crystal & space group & system & measured & theory & remark & result \\
\hline
CaCdBr4 & P2/m & - & - & PBE+D4 & - & volume 30.5 Å³/atom \\
Ir2Al9 & P21/c & - & - & SevenNet-0 (machine-learned potential) & - & formation energy -0.53 eV/atom \\
BaSeS & Cc & - & - & LDA & - & lattice constant a 9.205 Å; lattice constant b 4.730 Å; lattice constant c 9.028 Å; density 4.723 g/cm³; mean distance to the nearest neighbour 2.560 Å; β of the conventional cell 117.3 ° \\
Ta2V3Si & P63/mmc & +1.5% biaxial strain parallel to (0001) & - & PBE & - & volume 15.0 Å³/atom \\
GeSiN2O & Cm & +3% strain applied along the [010] axis & - & PBE & - & calculated smallest direct gap 3.103 eV \\
In4Ga4S3Se5 & P3m1 & - & - & PBE0@PBE & - & calculated smallest direct gap 1.909 eV \\
rock-salt SrO & Fm-3m & +2% uniaxial strain along [001] & unstrained SrO (Fm-3m): static permittivity = 13 & PBEsol & - & static dielectric constant 21.5 \\
beta-cristobalite SiO2 & I-42d & -0.5% biaxial strain parallel to (001) & - & PW91 & - & energy relative to the unstrained cell 0.165 meV/atom; mean in-plane stress, positive in tension -0.175 GPa \\
La2AgInSb4 & P-4m2 & under 1.5 GPa pressure & - & TPSS & - & calculated band gap 0.00 eV \\
ReWS2Se2 & P-6m2 & - & - & PBE+D3(BJ) & - & lattice constant a 3.153 Å; lattice constant c 12.62 Å; density 9.052 g/cm³; mean distance to the nearest neighbour 2.472 Å; shortest distance from W to its first shell of neighbours 2.410 Å; longest distance from W to its first shell of neighbours 2.410 Å \\
Co4Pd3Ni & Amm2 & (001) biaxial strain, ε_∥ = -3%, ε_⊥ = 0 & - & EAM (force field) & - & energy relative to the unstrained cell 29.47 meV/atom; mean in-plane stress, positive in tension -13.45 GPa \\
InGa3P3As & Cm & - & - & optB88-vdW & - & volume 23.3 Å³/atom \\
RbKCrF6 & P63mc & - & - & r2SCAN & - & largest spin moment on one atom 1.950 μB \\
LiCl & I4/mmm & - & - & LDA & - & lowest optical phonon at the zone centre (negative if imaginary) 103.4 cm⁻¹ \\
Ni4SiGe3 & Pmn21 & +3% strain applied along the [001] axis & - & r2SCAN & - & calculated band gap 0.00 eV \\
HfSnGeSi3N8 & Pm & under 3 GPa pressure & - & PBE & - & lattice constant a 7.923 Å; lattice constant b 3.098 Å; lattice constant c 7.983 Å; density 5.333 g/cm³; mean distance to the nearest neighbour 1.801 Å; shortest distance from N to its first shell of neighbours 1.691 Å \\
TaWAs2 & Pmm2 & -1% uniaxial strain along [001] & - & LDA & - & density of states within about 0.2 eV of the Fermi level 0.391 states/eV per atom; mean Fermi velocity 4.720 10⁵ m/s \\
YScO3 & P63/mmc & -1.5% biaxial strain in the (0001) plane & - & PBE & - & volume 13.5 Å³/atom \\
antiperovskite Lu3InN & Pm-3m & - & volume = 20.39 Å³/atom (diffraction) & WC & - & volume 19.8 Å³/atom \\
InBN2 & P-4m2 & - & - & PET-OMat-S (machine-learned potential) & - & bulk modulus 199 GPa \\
Ag3SbO4 & P-43n & - & - & PBE & doubtful & density of states within about 0.4 eV of the Fermi level 0.169 states/eV per atom \\
LiAgGeO3 & Pmm2 & - & - & MACE-MPA-0 (machine-learned potential) & - & lowest optical phonon at the zone centre (negative if imaginary) 34.10 cm⁻¹ \\
In3Ga2P5 & R3m & - & - & PBEsol & - & formation energy -0.25 eV/atom \\
Co3Ni4Ge4 & P3m1 & - & - & PBEsol & - & lattice constant a 3.921 Å; lattice constant c 9.815 Å; density 8.922 g/cm³; mean distance to the nearest neighbour 2.338 Å \\